Simulation summary

Q: What does GGA-PBE give for an ilmenite KSbO$_{3}$(11-20) slab (5.5 Å slab)?
A: The ionization energy is 6.09 eV.

Task: estimate the PBE+D3(BJ) result for a neutral Li vacancy defect in tetragonal LiOH [P4/nmm] (48-atom host supercell, chemical potentials taken from the elemental phases).
Answer: formation energy 5.11 eV

Task: estimate the PET-MAD-S 1.6 (machine-learned potential) result for a tetragonal YScN$_{2}$(110) slab [P4/mmm] (11.7 Å slab).
Answer: surface energy 1.10 J/m2

Q: What does r²SCAN+D4 give for a neutral Si vacancy defect in EuGe2-type BaSi$_{2}$ (calculated in a cell of 54 atoms)?
A: The density of states within about 0.4 eV of the Fermi level is 0.320 states/eV per atom.

Task: estimate the PBE+D3 result for monoclinic Li$_{2}$H$_{4}$O$_{2}$BrCl [P2$_{1}$/m] (remark: doubtful).
Answer: hole mass (harmonic mean over directions) 1.453 m_e

Task: estimate the PET-MAD-S 1.6 (machine-learned potential) result for trigonal SnGe$_{4}$C [P3m1] (remark: without LO-TO splitting).
Answer: highest zone-center phonon frequency 623 cm-1

Task: estimate the GGA-PBE result for a substitutional Y impurity at the Mg site in trigonal MgZn$_{2}$O$_{3}$ [P3m1] (+0.75% (0001) biaxial strain ({111} of the parent cubic lattice), 1 out of 4 replaced).
Answer: lattice constant a 3.295 Å, lattice constant c 8.131 Å, mean distance from the doped site to its 4 nearest neighbours 2.132 Å and change in volume per atom 2.505 %

Task: estimate the r²SCAN+rVV10 result for a neutral Na vacancy defect in cubic Na$_{2}$O [Fm-3m] (calculated in a cell of 48 atoms).
Answer: calculated widest gap near the Fermi level 2.563 eV and calculated gap between filled and empty levels 0.000 eV

Q: What does GGA-PBE give for a neutral Ti antisite on the Ta site (site 1 of 2) in orthorhombic Ta$_{3}$TiC$_{4}$ [Pmmm] (calculated in a cell of 32 atoms)?
A: The mean outward shift of the defect site's first shell of neighbours is -0.013 Å and the largest shift of a host atom is 0.015 Å.

Q: What does HSE give for AsBr2KSn2(11-20) surface [P-6m2, No. 187] (8.3 Å thick layer)?
A: The ionization energy is 4.42 eV.

Task: estimate the LDA result for orthorhombic Ga$_{2}$AlN$_{3}$ [Immm] (remark: doubtful: it includes the strain energy of another functional's geometry).
Answer: formation energy -0.79 eV/atom

Q: What does PET-OMAD-S (machine-learned potential) give for a rhombohedral RbAsF$_{6}$(11-20) slab [R-3] (11.4 Å slab)?
A: The surface energy is 0.07 J/m2.

Q: What does LDA give for a bronze-phase TiO$_{2}$(001) slab (6.3 Å slab)?
A: The ionization energy is 7.22 eV.
Measurements on TiO2 (P42/mnm) find an ionisation energy of 7.36 eV (single crystal, (001) face, photoelectron spectroscopy).

Task: estimate the SevenNet-0 (machine-learned potential) result for a substitutional Si impurity at the Zr site in baddeleyite (ZrO$_{2}$) (substitution level 1/8).
Answer: substitution energy 3.72 eV

Task: estimate the vdW-DF-C09 result for a sheet of InS [P63/mmc] (1 layer).
Answer: cleavage energy 0.39 J/m2

Task: estimate the r²SCAN result for a substitutional Ni impurity at the Fe site in monoclinic KFeSe$_{2}$ [C2/c] (substitution level 1/8).
Answer: calculated widest gap near the Fermi level 0.625 eV and calculated gap between filled and empty levels 0.625 eV

Task: estimate the r²SCAN result for a neutral O vacancy defect (next to 4 Ge) in tetragonal SnGeO$_{2}$ [P4/nmm] (32-atom host supercell, chemical potentials taken from the elemental phases) (remark: doubtful: it includes the strain energy of another functional's geometry).
Answer: formation energy 4.30 eV

Q: What does PET-OMat-S (machine-learned potential) give for an orthorhombic TiNiSi$_{2}$(100) slab [Pmmn] (5.8 Å slab)?
A: The surface energy is 1.32 J/m2.

Task: estimate the TPSS result for monoclinic HfZrO$_{4}$ [Pc] (remark: doubtful: it includes the strain energy of another functional's geometry).
Answer: energy of mixing from HfO2 and ZrO2 in the P21/c structure 0.951 meV/atom

Task: estimate the GGA-PBEsol result for a (101)-oriented film of RbInTe$_{2}$ (about 8 Å thick, with gold in place of the outermost rubidium).
Answer: electron affinity 4.07 eV

Q: What does PET-OMat-S (machine-learned potential) give for orthorhombic NiNb$_{2}$S$_{5}$ [Cmcm] (remark: doubtful: it includes the strain energy of another functional's geometry)?
A: The formation energy is -0.86 eV/atom.

Q: What does GGA-PBEsol give for the (100) surface of NiCu2 [Immm] (5.0 Å film)?
A: The mean distance to the nearest neighbour is 2.408 Å, the distance between the film's outermost nuclei is 3.610 Å and the shortest distance between two atoms is 2.369 Å.

Q: What does PBEsol+D3(BJ) give for a tetragonal SnSiO$_{4}$(100) slab [P-42$_{1}$m] (8.9 Å slab)?
A: The calculated smallest direct gap is 1.972 eV.

Q: What does GGA-PBEsol give for a (10-10) film of ScCuSi (about 11 Å thick (on the ordered crystal's own axes), with Cd for the outermost Sc)?
A: The mean distance to the nearest neighbour is 2.520 Å, the height between the outermost atoms is 9.920 Å and the distance from a replaced site to the nearest atom of the rest of the film is 2.632 Å.

Q: What does MACE-MPA-0 (machine-learned potential) give for the (010) surface of TaAsP [C2/m] (6.7 Å film)?
A: The surface energy is 1.59 J/m2.

Task: estimate the GGA-PBEsol result for a tetragonal LiBaGaP$_{2}$(100) slab [I-4m2] (7.9 Å slab).
Answer: electron affinity 3.73 eV

Task: estimate the PBE+rVV10L result for Bi2Te3 [R-3m].
Answer: calculated widest gap near the Fermi level 0.227 eV and calculated gap between filled and empty levels 0.227 eV
Measurements on it find a band gap of 0.13 eV (rhombohedral tetradymite, earlier experiments).

Q: What does GGA-PBEsol give for a cubic CuGaAl(110) slab [F-43m] (8.1 Å slab)?
A: The work function is 4.71 eV.

Task: estimate the GGA-PBEsol result for orthorhombic Ag$_{3}$Au$_{3}$In$_{2}$ [Pmm2].
Answer: density of states within about 0.4 eV of the Fermi level 0.272 states/eV per atom

Task: estimate the GGA-PBE result for a substitutional Sb impurity at the Si site (6-fold site) in trigonal NbReSi [P31m] (substitution level 1/9).
Answer: density of states within about 0.4 eV of the Fermi level 0.515 states/eV per atom

Q: What does GGA-PBE give for a substitutional Ga impurity at the Zn site in tetragonal Ag$_{2}$ZnO$_{4}$ [I4$_{1}$/amd] (substitution level 1/4) (remark: doubtful)?
A: The net spin moment of the cell is 0.000 μB and the largest spin moment on one atom is 0.000 μB.

Q: What does GGA-PBEsol give for monoclinic CdZn$_{5}$S$_{4}$TeSe [Cm]?
A: The mean distance from Te to its 4 nearest neighbours is 2.597 Å and the mean distance from Se to its 4 nearest neighbours is 2.520 Å.